Computed values

Formula & Symmetry & System & Functional & Remark & Result & experiment \\
\hline
Mg3Y2P4 & P-43m & - & PBE & - & calculated direct gap E$_{g}$,dir 1.770 eV & - \\
Re$_{5}$As$_{4}$ (rhenium arsenide) & I4/m & - & PBE & - & near-Fermi-level density of states (DOS, window half-width ≈ 0.2 eV) 0.673 states/eV per atom & - \\
tetragonal PtS & - & biaxial ε$_{∥}$ = +1%, (100) plane & r2SCAN & - & calculated direct gap E$_{g}$,dir 0.671 eV & unstrained PtS (P42/mmc): band gap = 1.4 eV (powder, diffuse reflectance) \\
Zn$_{3}$InGaO$_{6}$ (zinc indium gallium oxide) & R3m & uniaxial strain ∥ [0001]: +3% & MACE-MPA-0 (machine-learned potential) & - & cell volume per atom 12 Å^3/atom & - \\
CoSb$_{2}$ (cobalt antimonide) & Pnnm & biaxial ε$_{∥}$ = -1%, (010) plane & MACE-MPA-0 (machine-learned potential) & - & cell volume per atom 20 Å^3/atom & - \\
MnFePd$_{3}$Ni$_{3}$ intermetallic & P-4m2 & biaxial ε$_{∥}$ = -0.5%, (001) plane & PET-OMat-S (machine-learned potential) & - & energy difference ΔE with respect to the unstrained lattice 0.429 meV atom⁻¹; average in-plane stress (tensile positive) -1.070 GPa & - \\
Sn$_{3}$SO$_{6}$ & P2$_{1}$/m & - & mBJ & doubtful & effective mass of electrons 3.01 m0 & - \\
HfZrO4 & I41/a & - & WC & doubtful: it includes the strain energy of another functional's geometry & ΔH$_{f}$ -3.5 eV per atom & - \\
AuGaTe2 & I4/mcm & - & rSCAN & doubtful: it includes the strain energy of another functional's geometry & ΔH$_{f}$ 0.1 eV per atom & - \\
CoAl intermetallic & P2$_{1}$3 & - & PBEsol & - & length of lattice vector a 4.545 angstrom; ρ 6.080 g/cm³; ⟨d$_{NN}$⟩ 2.360 angstrom; shortest Al nearest-neighbour distance 2.360 angstrom; maximum first-shell bond length around aluminum 2.812 angstrom & CoAl (Pm-3m): density = 6.04 g/cm³ (given as specific gravity) \\
PbTeO3 & P21/m & - & r2SCAN & - & effective mass of electrons 1.91 m0 & - \\
1T-HfSe$_{2}$ & P-3m1 & [11-20] axis strained by +1.6%, remaining dimensions unchanged & LDA & doubtful: the gap is so narrow that the bands may be crossed or inverted & calculated E$_{gap}$ 0.1 eV & unstrained HfSe2 (P-3m1): band gap = 1.13 eV \\